Calculated properties

ZrSn2S6, sheet, -0.5% biaxial strain in its plane
functional: PBE
calculated smallest direct gap: 1.318 eV

cubic TiS2 (Fd-3m)
functional: PET-OMat-S (machine-learned potential)
volume: 20 Å³/atom
measured: TiS2 (C2/m): volume 39.12 Å³/atom (diffraction)